Experiment gives unstrained GaAs (F-43m) a volume of 22.59 Å³/atom (diffraction). GFN1-xTB (tight binding) predicts that wurtzite gallium arsenide (+0.75% biaxial strain in the (0001) plane) has a volume of 24 Å3/atom.
Measurements on TiO2 (P42/mnm) at ambient pressure find a volume of 10.39 Å³/atom (300 K, diffraction). PET-MAD-S 1.6 (machine-learned potential) predicts that TiO2 (titanium dioxide) [P42/nmc, tetragonal] (at 2 GPa) has a volume of 10 Å3/atom.
DFT (PBEsol) predicts that ordered Al1.5Ga0.5O3 [R3, rhombohedral] has a volume of 9 Å3/atom.
In experiments on Fe (Fm-3m), the volume is 11.58 Å³/atom (diffraction). DFT (PBE) gives Fe [Fm-3m] (spins ferromagnetic) (remark: doubtful) a volume of 11 Å3/atom.